First-principles data

Within r2SCAN meta-GGA, LiFeF$_{6}$ (#148) is found to have a volume of 11.2 Å³ per atom.
Within vdW-DF3-opt1, Ti3In (Pm-3m) is found to have a formation energy of -0.15 eV per atom.
SrCdSi (#119) (on the lattice of SrAgSi) was studied in r2SCAN meta-GGA, where its density of states within about 0.2 eV of the Fermi level equals 0.432 states/eV per atom, its Drude plasma energy (mean over directions) equals 2.895 eV, its Drude plasma energy (in the basal plane) equals 3.318 eV, its Drude plasma energy (along c) equals 1.765 eV, its resistivity times mean free path, ρλ (mean over directions) equals 27.33 10⁻¹⁶ Ω m² and its resistivity times mean free path, ρλ (in the basal plane) equals 20.84 10⁻¹⁶ Ω m².
VTa$_{2}$N$_{3}$ (#155) was studied in PET-MAD-S 1.6 (machine-learned potential), where its elastic constant C44 equals 205.6 GPa, its Poisson's ratio (Hill average) equals 0.238, its longitudinal speed of sound in a polycrystal equals 7.125 km/s, its transverse speed of sound in a polycrystal equals 4.178 km/s and its elastic Debye temperature equals 636.6 K.
chalcopyrite CuGaS$_{2}$ was studied in PET-OMat-S (machine-learned potential) (remark: without LO-TO splitting), where its highest zone-center phonon equals 342 cm⁻¹. When it is measured, the highest zone-centre phonon is 372 cm⁻¹ (chalcopyrite, Raman spectroscopy).
orthorhombic LaGaO3 (Pnma) (-0.75% biaxial strain in the (001) plane) was studied in DFT (PBEsol), where its lowest optical phonon at the zone centre (negative if imaginary) equals 67.77 cm⁻¹, its mean electronic relative permittivity equals 5.079 and its long-wavelength refractive index (mean over directions) equals 2.254.
Within DFT-LDA, CaAs$_{2}$O$_{6}$ (#12) is found to have a formation energy of -1.75 eV per atom.
Within DFT (PBEsol), In$_{2}$Al$_{5}$As$_{4}$Bi$_{3}$ (#160) (on the lattice of In2Al5As4Sb3) is found to have a density of states within about 0.4 eV of the Fermi level of 0.098 states/eV per atom.
Within PET-OMat-S (machine-learned potential), Cu$_{3}$PSe$_{4}$ (#215) is found to have a bulk modulus of 65 GPa.
Within r²SCAN+D3(BJ)-ATM, Al$_{4}$BAs$_{3}$Bi$_{2}$ (#160) is found to have a computed band gap of 0.00 eV.
CaSO$_{4}$ (#141) was studied in PET-OMAD-S (machine-learned potential) (remark: without LO-TO splitting), where its highest zone-center phonon equals 1118 cm⁻¹. Experimentally, CaSO4 (Cmcm) has a highest zone-centre phonon of 1160 cm⁻¹ (Raman).
LaYP2 (P4/mmm) was studied in PET-MAD-S 1.6 (machine-learned potential), where its formation energy equals -1.80 eV per atom.
Al$_{2}$S$_{2}$Se (#9) was studied in HISS+SOC, where its transverse speed of sound in a polycrystal equals 2.902 km/s and its elastic Debye temperature equals 334.9 K.
Within SevenNet-0 (machine-learned potential), Ba4SeTe3 (Cmmm) (-1.6% biaxial strain in the (001) plane) is found to have a volume of 41.1 Å³ per atom.
MgCd$_{3}$SeTe$_{3}$ (#25) (+2% uniaxial strain along [010]) was studied in r2SCAN meta-GGA, where its lattice constant a equals 4.641 Å, its lattice constant b equals 4.560 Å, its lattice constant c equals 12.54 Å, its density equals 5.152 g/cm³, its mean distance to the nearest neighbour equals 2.761 Å and its shortest distance from Cd to its first shell of neighbours equals 2.703 Å.
Within DD-r²SCANH, ZnSc$_{2}$SSe$_{3}$ (#1) is found to have a computed band gap of 3.30 eV.